{"compound": "tetragonal SrNaInHg", "space_group": "#123", "system": "(2+2) SL", "method": "r2SCAN", "density ρ [g/cc]": 6.080, "average nearest-neighbor distance [Å]": 3.333, "cell length a [Å]": 5.513, "c-axis length [Å]": 15.31, "mean In–neighbor distance (8 nearest neighbors) [Å]": 3.369, "mean Hg–neighbor distance (8 nearest neighbors) [Å]": 3.343}
{"compound": "rhombohedral HfSn₃Se₄S₄", "space_group": "#160", "system": "(1+1) SL", "method": "r2SCAN", "average electron effective mass [mₑ]": 0.39}
{"compound": "tetragonal Al₂SbAs", "space_group": "#115", "system": "(1+1) SL", "method": "PBE", "heat of formation [eV atom⁻¹]": -0.30}
{"compound": "Tl₂O", "system": "atomically thin sheet, double layer, interlayer rotation 180°, Tl–Tl eclipsed across the interface", "method": "PBE+D3(BJ)", "bilayer E_bind per unit area [J/m2]": 0.258}
{"compound": "monoclinic Pt₃PdGe₄", "space_group": "#6", "method": "AM05", "theoretical E_gap [eV]": 0.00}
{"compound": "K2AgAs", "space_group": "Cmcm", "method": "optB88-vdW", "remark": "doubtful: it includes the strain energy of another functional's geometry", "heat of formation [eV atom⁻¹]": -0.47}
{"compound": "Cd3SSe2", "space_group": "Imm2", "method": "RPBE", "harmonic average of the effective mass of holes over crystal directions [mₑ]": 0.249}
{"compound": "AlSb", "method": "MS2", "theoretical Vickers hardness (Hv, empirical model) [GPa]": 4.908, "polycrystalline P-wave velocity [km s⁻¹]": 4.891, "polycrystalline transverse sound velocity [km s⁻¹]": 2.776, "Debye characteristic temperature from elastic data [K]": 298.1, "measured": "Knoop hardness = 4 GPa, longitudinal speed of sound = 4.91 km/s, transverse speed of sound = 2.84 km/s, Debye temperature = 292 K"}
{"compound": "monoclinic Sn₂Si₃Ge₃", "space_group": "#6", "system": "(1+1) SL", "method": "PBEsol", "heat of formation [eV atom⁻¹]": 0.08}
{"compound": "ZrS₂", "system": "atomically thin sheet, bilayer, one layer rotated by 180°, S over deeper-lying S", "method": "PBE+D3(BJ)", "bilayer E_bind per unit area [J/m2]": 0.363}
{"compound": "TcNi", "space_group": "P4/mmm", "system": "1 + 1 superlattice", "method": "r2SCAN", "average volume per atom [Å³ per atom]": 12.3}
{"compound": "PtSe₂", "system": "atomically thin sheet, bilayer, one layer rotated by 180°, Se over deeper-lying Se", "method": "LDA", "remark": "doubtful", "ionization energy [eV]": 5.10}
{"compound": "trigonal GaSbAl₂N₂As₂", "space_group": "#156", "system": "(2+2) SL", "method": "PBE", "density of electronic states g(E) within roughly 0.4 eV on either side of the Fermi level [states/eV per atom]": 0.118}
{"compound": "SnSb₂Se₂Te₂", "system": "atomically thin sheet", "method": "PBE+D3(BJ)", "remark": "doubtful", "ionization energy [eV]": 5.04}
{"compound": "orthorhombic Ga₄P₃N", "space_group": "#38", "method": "LDA", "average volume per atom [Å³ per atom]": 17.3}
{"compound": "TiSe2", "system": "sheet, two layers, turned 180°, Se over Se", "method": "LDA", "work function φ [eV]": 5.61}
{"compound": "WS₂", "system": "atomically thin sheet", "method": "PBE+D3(BJ)", "ionization energy [eV]": 5.69}
{"compound": "orthorhombic MnNi₆Co", "space_group": "#38", "method": "SevenNet-l3i5 (machine-learned potential)", "Debye characteristic temperature from elastic data [K]": 467.8}
{"compound": "CrPCl", "system": "sheet, two layers, turned 180°, P over Cr", "method": "vdW-DF-C09", "remark": "doubtful", "work function φ [eV]": 6.30}
{"compound": "trigonal ScGaN₂", "space_group": "#156", "method": "PBEsol", "theoretical E_gap [eV]": 2.15}
{"compound": "hexagonal MoSeTe", "space_group": "#187", "method": "optB88-vdW", "average electron effective mass [mₑ]": 0.75}
{"compound": "Ge2Sb2S5", "system": "sheet, two layers, turned 180°, S over S", "method": "r2SCAN+rVV10", "conduction band minimum below the vacuum level [eV]": 4.76}
{"compound": "Sb₂Se₂Te", "system": "atomically thin sheet, 2L, parallel, top-layer Se over bottom-layer Te", "method": "HSE06@PBE", "theoretical E_gap [eV]": 0.58}
{"compound": "HgZnSiSe2S2", "space_group": "P-4", "system": "2 + 2 superlattice", "method": "PBEsol", "harmonic average of the effective mass of holes over crystal directions [mₑ]": 0.578}
{"compound": "orthorhombic Hg₂MgZnSe₂Te₂", "space_group": "#25", "system": "(1+1) SL", "method": "PBE", "average volume per atom [Å³ per atom]": 31.0}
{"compound": "orthorhombic Cu₂CoSn", "space_group": "#63", "method": "PBEsol", "remark": "doubtful: it includes the strain energy of another functional's geometry", "heat of formation [eV atom⁻¹]": 0.04}
{"compound": "rhombohedral CdHgSTe", "space_group": "#160", "method": "PET-MAD-S 1.6 (machine-learned potential)", "elastic stiffness c44 [GPa]": 13.63, "max. Γ phonon freq. (computed cell) [1/cm]": 238.6, "Hill-averaged Poisson ratio": 0.355, "polycrystalline P-wave velocity [km s⁻¹]": 3.192, "polycrystalline transverse sound velocity [km s⁻¹]": 1.515, "Debye characteristic temperature from elastic data [K]": 162.7}
{"compound": "SnSTe", "system": "sheet, two layers, parallel, Te over Te", "method": "rev-vdW-DF2", "remark": "doubtful", "work function φ [eV]": 5.76}
{"compound": "In2Al2PNSb2", "space_group": "P3m1", "system": "2 + 2 superlattice", "method": "r2SCAN", "density of electronic states g(E) within roughly 0.4 eV on either side of the Fermi level [states/eV per atom]": 0.116}
{"compound": "tetragonal TiWCo₄Al₂", "space_group": "#123", "system": "(2+2) SL", "method": "EAM (force field)", "average volume per atom [Å³ per atom]": 13.8}
{"compound": "NbS2", "system": "sheet", "method": "PBE+D3(BJ)", "heat of formation [eV atom⁻¹]": -1.06}
{"compound": "Hf2Ti2CN", "space_group": "P2", "system": "2 + 2 superlattice", "method": "LDA", "density of electronic states g(E) within roughly 0.4 eV on either side of the Fermi level [states/eV per atom]": 0.551}